Calculated properties

Measurements on Ge3N4 (Fd-3m) find a highest zone-centre phonon of 856 cm⁻¹ (powder, Raman spectroscopy). With r²SCAN+D3(BJ), we obtain for β-Ge3N4 (P63/m) (remark: without LO-TO splitting) a maximum zone-center phonon frequency (no LO-TO splitting) of 925 cm⁻¹.
With LDA, we obtain for rhombohedral ordered Mg₀.₂Cd₀.₈O (R3m, rhombohedral) (remark: without LO-TO splitting) a maximum zone-center phonon frequency (no LO-TO splitting) of 591 cm⁻¹.
With LDA, we obtain for tetragonal Mg₂PbP₂ (P-4m2, tetragonal) (remark: without LO-TO splitting) a maximum zone-center phonon frequency (no LO-TO splitting) of 269 cm⁻¹.
Calculations on Cu4ClI3 (Cm) with GFN1-xTB (tight binding) (remark: without LO-TO splitting) yield a maximum zone-center phonon frequency (no LO-TO splitting) of 216 cm⁻¹.
Calculations on tetragonal InGa₂P₂Sb (I-4m2, tetragonal) with r2SCAN (remark: without LO-TO splitting) yield a maximum zone-center phonon frequency (no LO-TO splitting) of 338 cm⁻¹.
Calculations on anti-K2NiF4-type Sr₄Sb₂O (at the lattice parameters of Sr₄Bi₂O) with PBEsol (remark: without LO-TO splitting) yield a maximum zone-center phonon frequency (no LO-TO splitting) of 283 cm⁻¹.
With PBEsol, we obtain for SnSi5C6 (P3m1) (at 4.5 GPa) (remark: without LO-TO splitting) a maximum zone-center phonon frequency (no LO-TO splitting) of 956 cm⁻¹.
Calculations on tetragonal TaMoC₂ (P4/mmm, tetragonal) with PBEsol (remark: without LO-TO splitting) yield a maximum zone-center phonon frequency (no LO-TO splitting) of 607 cm⁻¹.